{"compound": "GdLuO3", "space_group": "Pnma, orthorhombic", "method": "HSE06 hybrid DFT", "computed smallest direct gap [eV]": 6.05}
{"compound": "LiLa2SbO6", "space_group": "P21/c", "method": "HSE06 hybrid DFT", "computed smallest direct gap [eV]": 6.34, "ρ_calc [g/cm³]": 6.47, "signed distance to the hull of all other phases (positive above) [meV atom⁻¹]": -4}
{"compound": "Sn3Nb4O16", "space_group": "C2, monoclinic", "method": "HSE06 hybrid DFT", "computed smallest direct gap [eV]": 4.55, "ρ_calc [g/cm³]": 5.84, "signed distance to the hull of all other phases (positive above) [meV atom⁻¹]": 90}
{"compound": "LuBiO4", "space_group": "I4_1/amd, tetragonal", "method": "HSE06+D3", "computed smallest direct gap [eV]": 2.49, "computed band gap including spin-orbit coupling [eV]": 2.48, "ρ_calc [g/cm³]": 8.47, "signed distance to the hull of all other phases (positive above) [meV atom⁻¹]": 230}
{"compound": "tricalcium tungstate (Ca3WO6)", "space_group": "Ia-3, cubic", "method": "r2SCAN meta-GGA", "computed smallest direct gap [eV]": 3.53}
{"compound": "La6Bi8O21", "space_group": "C2/m, monoclinic", "method": "HSE06 hybrid DFT", "computed smallest direct gap [eV]": 3.34}
{"compound": "Hf5Ti11O32", "space_group": "I-4m2, tetragonal", "method": "HSE06 hybrid DFT", "computed smallest direct gap [eV]": 3.81}
{"compound": "CuNiVO4", "space_group": "Cmcm", "method": "r2SCAN+U", "computed smallest direct gap [eV]": 1.52}
{"compound": "marcasite-type iron diphosphide", "space_group": "Pnnm, orthorhombic", "method": "HSE06 hybrid DFT", "computed smallest direct gap [eV]": 2.05}
{"compound": "Bi2Se2S", "space_group": "Pnma, orthorhombic", "method": "HSE06+D3", "computed smallest direct gap [eV]": 1.42, "computed band gap including spin-orbit coupling [eV]": 0.92, "ρ_calc [g/cm³]": 7.95, "signed distance to the hull of all other phases (positive above) [meV atom⁻¹]": -2}
{"compound": "BaCuAuO4", "space_group": "C2/c, monoclinic", "method": "HSE06 hybrid DFT", "computed smallest direct gap [eV]": 2.40, "computed band gap including spin-orbit coupling [eV]": 2.23, "ρ_calc [g/cm³]": 7.71, "signed distance to the hull of all other phases (positive above) [meV atom⁻¹]": 43}
{"compound": "W3TeS5", "space_group": "C2/m, monoclinic", "method": "HSE06 hybrid DFT", "computed smallest direct gap [eV]": 1.00, "computed band gap including spin-orbit coupling [eV]": 0.82}
{"compound": "Hf8O15F2", "space_group": "P-1, triclinic", "method": "HSE06 hybrid DFT", "computed smallest direct gap [eV]": 5.80}
{"compound": "gallium sesquioxide (Ga2O3)", "space_group": "R-3m, rhombohedral", "method": "HSE06 hybrid DFT", "computed smallest direct gap [eV]": 4.25, "observed": "Ga2O3 (β, C2/m): smallest direct gap 4.9 eV (ARPES)"}
{"compound": "phenakite-type Be2GeO4", "method": "HSE06 hybrid DFT", "computed smallest direct gap [eV]": 6.22, "computed band gap including spin-orbit coupling [eV]": 6.22}
{"compound": "CdAl4As2S4", "space_group": "C222, orthorhombic", "method": "HSE06 hybrid DFT", "computed smallest direct gap [eV]": 2.55}
{"compound": "WSi2N4", "space_group": "P-6m2, hexagonal", "method": "HSE06 hybrid DFT", "computed smallest direct gap [eV]": 2.84, "computed band gap including spin-orbit coupling [eV]": 2.49}
{"compound": "copper(II) gallate (CuGa2O4)", "space_group": "P2_1/m, monoclinic", "method": "r2SCAN+U+rVV10", "computed smallest direct gap [eV]": 1.76}
{"compound": "BiFeBr4", "space_group": "P4/nnc", "method": "HSE06 hybrid DFT", "computed smallest direct gap [eV]": 3.00, "computed band gap including spin-orbit coupling [eV]": 2.75}
{"compound": "pyrochlore Y2Ge2O7", "space_group": "Fd-3m", "method": "PBE0", "computed smallest direct gap [eV]": 6.13, "ρ_calc [g/cm³]": 5.97, "signed distance to the hull of all other phases (positive above) [meV atom⁻¹]": 11}
{"compound": "BaGaAsO", "space_group": "Cmcm, orthorhombic", "method": "HSE06 hybrid DFT", "computed smallest direct gap [eV]": 0.88, "computed band gap including spin-orbit coupling [eV]": 0.87}
{"compound": "Mg2Ga4O2S5Cl2", "space_group": "P3m1, trigonal", "method": "HSE06 hybrid DFT", "computed smallest direct gap [eV]": 2.45}
{"compound": "La6Sc4Ga5BO24", "space_group": "I-4c2", "method": "HSE06 hybrid DFT", "computed smallest direct gap [eV]": 4.52, "computed band gap including spin-orbit coupling [eV]": 4.50, "ρ_calc [g/cm³]": 5.65, "signed distance to the hull of all other phases (positive above) [meV atom⁻¹]": 46}
{"compound": "LiSrLa3ZnSb2O12", "space_group": "P21", "method": "HSE06 hybrid DFT", "computed smallest direct gap [eV]": 5.12, "computed band gap including spin-orbit coupling [eV]": 5.05}
{"compound": "InGaN2", "space_group": "P-4, tetragonal", "method": "HSE06 hybrid DFT", "computed smallest direct gap [eV]": 1.22, "computed band gap including spin-orbit coupling [eV]": 1.21, "observed": "In0.5Ga0.5N (alloy, wurtzite, P63mc): band gap 1.75 eV (film, 295 K, optical absorption)"}
{"compound": "Mn9Ga8S20", "space_group": "P3m1", "method": "HSE06 hybrid DFT", "computed smallest direct gap [eV]": 1.30}
{"compound": "Ac2ScGaO6", "space_group": "R-3", "method": "HSE06 hybrid DFT", "computed smallest direct gap [eV]": 6.17}
{"compound": "BaTe3O9", "space_group": "Pnma, orthorhombic", "method": "HSE06 hybrid DFT", "computed smallest direct gap [eV]": 3.47, "computed band gap including spin-orbit coupling [eV]": 3.47, "ρ_calc [g/cm³]": 5.36, "signed distance to the hull of all other phases (positive above) [meV atom⁻¹]": 30}
{"compound": "BiMg3Al5Te9", "space_group": "P1, triclinic", "method": "HSE06 hybrid DFT", "computed smallest direct gap [eV]": 2.53, "computed band gap including spin-orbit coupling [eV]": 2.23}
{"compound": "wurtzite BP", "space_group": "P63mc", "method": "HSE06 hybrid DFT", "computed smallest direct gap [eV]": 3.62, "ρ_calc [g/cm³]": 3.00, "signed distance to the hull of all other phases (positive above) [meV atom⁻¹]": 13, "observed": "BP (F-43m): smallest direct gap 4.25 eV (film, photo- and electroreflectance); BP (sphalerite, F-43m): density 2.97 g/cm³ (theoretical (X-ray) density)"}
{"compound": "Zn4BeO5", "space_group": "Cmc2_1, orthorhombic", "method": "HSE06 hybrid DFT", "computed smallest direct gap [eV]": 3.26, "ρ_calc [g/cm³]": 5.46, "signed distance to the hull of all other phases (positive above) [meV atom⁻¹]": 35}
{"compound": "MgZrN2", "space_group": "R-3m, rhombohedral", "method": "HSE06 hybrid DFT", "computed smallest direct gap [eV]": 3.18, "computed band gap including spin-orbit coupling [eV]": 2.02}